Computed values

crystal	space group	method	compression modulus [GPa]	observed
TlPb3Te4	Pm-3m, no. 221	r²SCAN	40	-
Nb2Ga2GeSi	Pmma, no. 51	r²SCAN	152	-
Re2Se3S	P-1, no. 2	r2SCAN+rVV10	55	-
La4SnO4Cl2	I4/mmm, no. 139	r2SCAN+rVV10	69	-
HgZn15Ga2Al2S16Cl12	P-4, no. 81	r2SCAN+rVV10	31	-
KSr2La2BiCu3O10	P-1, no. 2	r²SCAN	71	-
CaTe	P6_3/mmc, no. 194	r²SCAN	40	CaTe (rock-salt, Fm-3m): bulk modulus = 42 GPa
KSc2Ti2B6O2	P-3m1, no. 164	r²SCAN	178	-
Zr7C2N6	P4_332, no. 212	GGA-PBEsol	226	-
K2Ir2PtGe3	Cmcm, no. 63	r²SCAN	48	-
MgAu2I4	P2/m	r²SCAN	9	-
Ni2Pd6Au3ZnAl6	Cm, no. 8	r²SCAN	162	-
Ca3MnN3	R-3c	r²SCAN	84	-
Li3SbTe3	Pna21	r2SCAN+D4	18	-
BeAl2SiO6	Pna2_1, no. 33	r²SCAN	249	-
Rh2InAl	P4/mmm, no. 123	r2SCAN+rVV10	196	-
ZrW3Re4N12	C2/m	GGA-PBEsol	255	-
Na2TiO3	Cmc2_1, no. 36	r²SCAN	45	-
NiTi11O24	P2, no. 3	r2SCAN+U	230	-
rhombohedral Bi2Te3	R-3m, no. 166	r2SCAN+D4	26	bulk modulus = 37.4 GPa (at room temperature)
Sm23Mg4Pt7	P63mc	r²SCAN	55	-
SnV2I6	P-3m1, no. 164	r2SCAN+rVV10	19	-
Ni18Rh2O21	C2/m	r2SCAN+U	204	-
CdZr4N3	P63/mmc	r²SCAN	173	-
Ba8Ti3Ta4O24	P-3m1, no. 164	r²SCAN	144	-
La3Mg3Ni2Al	P-62m, no. 189	GGA-PBEsol	57	-
YNi4In	F-43m, no. 216	r²SCAN	148	-
Sr3YAlNb4SiO14	P2_1, no. 4	r²SCAN	126	-
Se8S	C2, no. 5	r2SCAN+rVV10	20	-
LuZn3AuO5	R3m, no. 160	r²SCAN	142	-
CsBi6NiGe4Te18	P-3m1, no. 164	r2SCAN+rVV10	8	-
LiMgRuIrSi2	P222_1, no. 17	r²SCAN	98	-